Computed values

1. tetragonal CuInAg (I4mm): PET-OMAD-S (machine-learned potential) (remark: doubtful: it includes the strain energy of another functional's geometry) ΔHf 0.04 eV atom⁻¹
2. InP (P-6m2): GFN1-xTB (tight binding) volume 20.8 Å³ per atom; vs expt.: InP (F-43m): volume 25.27 Å³/atom (diffraction)